First-principles data

Ti₂AlC MAX phase (space group P6₃/mmc, No. 194) was studied in r²SCAN, where its formation enthalpy equals -0.83 eV per atom.

Within AM05, GaAlBP₃ (space group P3m1, No. 156) is found to have an electron effective mass of 0.40 m0.

wulfenite (PbMoO4) (space group I41/a) was studied in r²SCAN+rVV10, where its formation enthalpy equals -2.00 eV per atom. As measured, PbMoO4 (I41/a) has a formation enthalpy of -1051.9 kJ/mol (wulfenite, 298.15 K).

Within TASK, Cd₂SnSiSb₄ (space group I4̄, No. 82) is found to have a directional harmonic mean hole mass ⟨1/m_h*⟩⁻¹ of 0.092 m0.

ordered GaP₀.₂₅As₀.₇₅ (space group Pmm2, No. 25) was studied in AM05, where its calculated band gap E_g equals 0.75 eV. Experiment gives GaP0.25As0.75 (alloy, F-43m) a band gap of 1.72 eV (film, photoluminescence).

CsScS₂ (cesium scandium sulfide) (space group P6₃/mmc, No. 194) ([11̄00] axis strained uniaxially by -3%) was studied in HSE06 (remark: without LO-TO splitting), where its highest phonon wavenumber at q = 0 (without LO–TO splitting) equals 379 1/cm.

ordered NaSe₀.₅S₀.₅ (space group P6₃mc, No. 186) was studied in LDA, where its incompressibility equals 31 GPa.

MgAcSnBr (magnesium actinium tin bromide) (space group R3̄m, No. 166) was studied in HSE06+D3(BJ), where its lowest zone-center optical phonon frequency (negative if imaginary) equals 37.14 1/cm.